## Ba$_{2}$SeTe(001) surface (Pmmn), 9.6 Å thick film
HSEsol results
theoretical smallest direct gap: 2.392 eV

## BaCrO$_{4}$ (barium chromate(VI)) (Cmcm)
PBEsol results
theoretical smallest direct gap: 2.555 eV
measured: BaCrO4 (Pnma): band gap 2.6 eV

## AlSc$_{5}$N$_{6}$(010) surface (Cmmm), 13.2 Å thick film
HSE06 results
theoretical smallest direct gap: 1.182 eV

## GaInAsSb(010) surface (Cm), 4.3 Å thick film
HSE06 results
theoretical smallest direct gap: 2.096 eV

## Nb$_{2}$Mg$_{2}$O$_{7}$(110) surface (C2/m), 15.5 Å thick film
HSE06 results
theoretical smallest direct gap: 4.735 eV

## SiGe(001) surface (Fmmm), H-terminated 14.6 Å slab
BEEF-vdW results
theoretical smallest direct gap: 0.732 eV

## SnCu$_{2}$S$_{2}$Se(110) surface (Cmc2$_{1}$), 11.6 Å thick film
HSE06 results
theoretical smallest direct gap: 0.637 eV

## alpha-WNbLiO$_{6}$
HSE06 results
theoretical smallest direct gap: 3.952 eV

## GaAlSe3 (C2/m), sheet, 1 layer
HSE06+D3(BJ) results
theoretical smallest direct gap: 2.740 eV
hole mass (harmonic mean over directions): 2.423 m_e

## Ga$_{2}$NP(010) surface (Cm), 3.5 Å thick film
HSE06 results
theoretical smallest direct gap: 3.474 eV

## CaSb(11$\bar{2}$0) surface (R3m), 4.8 Å thick film
HSE06 results
theoretical smallest direct gap: 0.952 eV

## PbLi$_{2}$Na$_{2}$Sb$_{2}$, thin film exposing the (10$\bar{1}$1) face, ~8 Å thick, indexed on the ordered crystal's axes, outermost Li replaced by Cu
WC results
theoretical smallest direct gap: 0.648 eV

## InBi$_{2}$O$_{4}$F(010) surface (C2/m), 8.5 Å thick film
HSE06 results
theoretical smallest direct gap: 2.914 eV

## ZnCd$_{2}$SSe$_{2}$(110) surface (Cmc2$_{1}$), 6.2 Å thick film
r2SCAN results
theoretical smallest direct gap: 2.095 eV

## SrO (strontia) (P6$_{3}$/mmc), (10$\bar{1}$1)-oriented surface, 14.9 Å thick film
HSE06 results
theoretical smallest direct gap: 3.134 eV
measured: SrO (Fm-3m): smallest direct gap 5.79 eV (at X, at an unstated temperature, by optical measurements, on a single crystal)

## InAl2P3 (Cc), (010) surface, 17.8 Å film
r2SCAN+D4 results
theoretical smallest direct gap: 1.963 eV

## Sn$_{2}$Mg$_{2}$GeO$_{8}$(100) surface (C2/m), 5.0 Å thick film
HSE06 results
theoretical smallest direct gap: 4.676 eV

## NiPt$_{2}$Cs$_{2}$Se$_{4}$ (Fmmm)
PBEsol results
theoretical smallest direct gap: 0.710 eV

## Mg$_{5}$S$_{4}$Se(100) surface (I4/mmm), 3.7 Å thick film
HSE06 results
theoretical smallest direct gap: 2.652 eV

## HgCdSSe(100) surface (Pmn2$_{1}$), 4.2 Å thick film
BEEF-vdW results
theoretical smallest direct gap: 1.773 eV

## Zn$_{2}$HgMgTe$_{4}$(11$\bar{2}$0) surface (P3m1), 6.6 Å thick film
HSE06 results
theoretical smallest direct gap: 2.570 eV

## ScIn2AlN4 (R3m), (11-20) surface, 7.9 Å film
HSE06 results
remark: doubtful: the k-mesh, or the interpolation on it, may be too coarse
theoretical smallest direct gap: 0.336 eV

## PtHf$_{2}$Se$_{4}$Te$_{2}$ (Cm)
HISS results
theoretical smallest direct gap: 1.097 eV

## CuBSe$_{2}$(010) surface (Pna2$_{1}$), 11.0 Å thick film
HSE06 results
theoretical smallest direct gap: 2.865 eV